DFT results

Formula & Symmetry & System & Theory & Remark & Result & lab value \\
\hline
strontium boride & No. 221 & - & r²SCAN & - & computed band-gap energy 0.00 eV & band gap = 1.0 eV (cubic hexaboride (CaB6 type), 20 K, ARPES) \\
stannite Cu2CdSnS4 & I-42m & +0.5% uniaxial strain along [100] & vdW-DF-cx & - & volume per atom 21.4 Å3/atom & - \\
As1 Co1 Pt1 & No. 216 & - & GGA-PBEsol & - & computed band-gap energy 0.00 eV & - \\
C4 Ta2 W1 Zr1 & No. 12 & - & SevenNet-l3i5 (machine-learned potential) & - & volume per atom 11.6 Å3/atom & - \\
H2 N1 Tl1 & No. 11 & +1.5% biaxial strain in the (001) plane, other dimensions held & B1WC & doubtful: a control may not isolate what it is meant to, or may not be quite as described & computed band-gap energy 1.56 eV & - \\
Ag3 Br1 I2 & No. 44 & - & GGA-PBEsol & doubtful & direction-averaged optical dielectric constant 5.415; zero-frequency electronic refractive index (directional average) 2.327 & - \\
Al1 Au8 Zn2 & No. 12 & - & r²SCAN & without LO-TO splitting & highest phonon wavenumber at q = 0 (without LO–TO splitting) 273 cm⁻¹ & - \\
SnTl2GeP4 & Fmm2 & - & GGA-PBEsol & - & formation enthalpy 0.17 eV per atom & - \\
Pb4 S1 Se1 Te2 & No. 5 & - & HSE & - & volume per atom 31.8 Å3/atom & - \\
Cd2 Pb2 S1 Se3 & No. 156 & - & HSE & - & computed min. direct gap 2.167 eV; m_h* (harmonic average over directions) 0.555 mₑ & - \\
Cr3 Mn1 Se8 & No. 166 & - & HSE & - & net magnetization 0.84 Bohr magnetons per atom & - \\
HMnOI & Cmc21 & - & HSE & - & net magnetization 0.00 Bohr magnetons per atom & - \\